In the lab, Tl2CaO4 (Cmcm) shows a volume of 13.72 Å³/atom (diffraction). r2SCAN predicts that Tl2CaO4 [Cmcm] has a volume of 13.9 Å³ per atom.
r2SCAN+rVV10 predicts that spinel Y₂CdS₄ [Fd3̄m, No. 227] has a volume of 25.1 Å³ per atom.
r2SCAN gives lanthanum hydride oxide [P4/nmm, No. 129] a volume of 15.5 Å³ per atom.
r2SCAN+rVV10 gives Ba₃YScS₆ [R3̄c, No. 167] a volume of 26.4 Å³ per atom.
r2SCAN gives Dy₃Ga₂ [I4/mcm, No. 140] a volume of 24.8 Å³ per atom.
r2SCAN gives AuCrSe₂ [R3̄m, No. 166] a volume of 22.5 Å³ per atom.
r2SCAN+rVV10 predicts that Mg3HgSe4 [P-43m] has a volume of 26.7 Å³ per atom.
r2SCAN predicts that alpha-silver(II) sulphate [C2/c, No. 15] has a volume of 13.1 Å³ per atom.
r2SCAN+U gives Sr₃Sn₂MoO₉ [C2/m, No. 12] a volume of 13.3 Å³ per atom.
r2SCAN+rVV10 gives CdBeTe₂ [I4̄2d, No. 122] a volume of 27.8 Å³ per atom.
r2SCAN gives SrGe₆N₈ [Imm2, No. 44] a volume of 13.6 Å³ per atom.
r2SCAN gives Ba₂SrO₃ [P3̄m1, No. 164] a volume of 19.9 Å³ per atom.
r2SCAN+U predicts that MnScInF₆ [P312, No. 149] has a volume of 17.4 Å³ per atom.
r2SCAN gives Sr₃Be₂O₅ [P2₁/c, No. 14] a volume of 13.9 Å³ per atom.
In the lab, La4Cu3MoO12 (Pm) shows a volume of 14.90 Å³/atom (153 K, diffraction). r2SCAN predicts that La₄Cu₃MoO₁₂ [P2₁/m, No. 11] has a volume of 14.9 Å³ per atom.
r2SCAN+rVV10 gives AgIn₂SbTe₂ [I4̄m2, No. 119] a volume of 33.9 Å³ per atom.
As measured, Cu6Sn5 (C2/c) has a volume of 17.78 Å³/atom (diffraction). r2SCAN gives monoclinic Cu₆Sn₅ a volume of 17.7 Å³ per atom.
r2SCAN predicts that Ca₂(CN₂)F₂ [P3̄m1, No. 164] has a volume of 14.1 Å³ per atom.
In experiments on K2NaInAs2 (Ibam), the volume is 29.26 Å³/atom (diffraction). r2SCAN+rVV10 gives K₂NaInAs₂ [Ibam, No. 72] a volume of 28.7 Å³ per atom.
Experimentally, CdGa2Se4 (I-4) has a volume of 25.28 Å³/atom (diffraction). r2SCAN+rVV10 predicts that defect chalcopyrite cadmium selenogallate has a volume of 25.5 Å³ per atom.
r2SCAN predicts that Ca₂NiCoN₂ [Pmmm, No. 47] has a volume of 14.8 Å³ per atom.
r2SCAN gives YBiO₃ [R3c, No. 161] a volume of 15.9 Å³ per atom.
In experiments on BaTaS3 (P63/mmc), the volume is 23.31 Å³/atom (diffraction). r2SCAN gives BaTaS3 [P63/mmc] a volume of 23.7 Å³ per atom.
In the lab, NiV2O6 (P-1) shows a volume of 10.88 Å³/atom (diffraction). r2SCAN+U predicts that nickel(II) metavanadate [C2/c, No. 15] has a volume of 13.1 Å³ per atom.